| compound | symmetry | case | method | remark | calculated E_gap [eV] | experiment |
|---|---|---|---|---|---|---|
| InAl2BN4 | #111 | +3% biaxial strain in (001), no Poisson relaxation | HSE | - | 2.88 | - |
| β-HgS | F-43m | - | HSEsol | - | 0.34 | HgS (F-43m): optical gap 0.54 eV (film, absorption edge from transmission and reflection) |
| calcium tungstate | #88 | - | optB88-vdW | - | 3.86 | - |
| ZnZr2N | #160 | at the lattice parameters of MgZr2N | vdW-DF2 | - | 0.00 | - |
| SrTa2S5O | #8 | uniaxially strained by -1% along [001] | HSE | - | 2.11 | - |
| Al4NP2Sb | #115 | under biaxial strain of +0.8% in the (110) plane | HSE | - | 0.77 | - |
| ScLiTe2 | #160 | - | HSE | - | 1.44 | - |
| LaPd2Al3 | #191 | - | HSEsol | - | 0.00 | band gap 0 eV (a metal, no gap) |
| In2Al2PBi3 | #115 | - | GGA-PBEsol | - | 0.00 | - |
| Nb3CrMo4 | #123 | at the lattice parameters of Nb3TiMo4 | HSE | - | 0.00 | - |
| indium disilicate | #227 | - | HSE | - | 3.71 | - |
| Ge3S5Se | #8 | - | vdW-DF3-opt2 | doubtful: the gap is so narrow that the bands may be crossed or inverted | 0.13 | - |
| MgBeZn2O4 | #121 | - | r2SCAN+rVV10 | - | 2.75 | - |
| Ag9Li | #123 | at the lattice parameters of Ag9Cu | r²SCAN | - | 0.00 | - |
| Sb4O2S2TeSe | #8 | - | rVV10 | - | 0.67 | - |
| YTeBr | #59 | under biaxial strain of +2% in the (001) plane | rVV10 | - | 1.33 | - |
| Pt5GaP | #123 | - | HSE | - | 0.00 | - |
| GaB2P3 | #156 | pressurized to 8 GPa | GGA-PBEsol | - | 0.00 | - |
| Co2NiGe2 | #160 | pressurized to 12 GPa | HSE | - | 0.00 | - |
| NaBiSTe | R3m | - | LDA | - | 1.30 | - |
| BaPt2Zn2 | #139 | shear strain of +2.25% between the [100] and [001] directions | HISS | - | 0.00 | - |
| magnesium titanate perovskite | #62 | - | vdW-DF2 | - | 2.25 | MgTiO3 (R-3): band gap 3.7 eV (298 K) |
| MnCo2AuN | #123 | - | r2SCAN+rVV10 | - | 0.00 | - |
| SnFe3Ge2 | #191 | [11-20] axis strained by -1.5%, remaining dimensions unchanged | PBEsol+DMFT | - | 0.00 | - |
| NaHfZrN3 | #12 | - | r²SCAN | - | 2.25 | - |
| krypton | #223 | pressurized to 6 GPa | optPBE-vdW | - | 7.12 | Kr (solid, Fm-3m) at ambient pressure: band gap 11.6 eV (single crystal) |
| Tl2Ga2S2TeSe | #6 | - | HSE | - | 0.84 | - |
| SrSnSeO6 | #149 | at the lattice parameters of SrSnTeO6 | HSE | - | 3.66 | - |
| SrCdSn2P4 | I-4 | - | WC | - | 0.21 | - |
| chalcopyrite zinc tin nitride | - | - | optB88-vdW | doubtful: the gap is so narrow that the bands may be crossed or inverted | 0.14 | - |
| FeCu5Pt2 | #139 | - | PBEsol+DMFT | not the ground state | 0.00 | - |
| Sc3Zn2In | P4/mmm | - | HSEsol | - | 0.00 | - |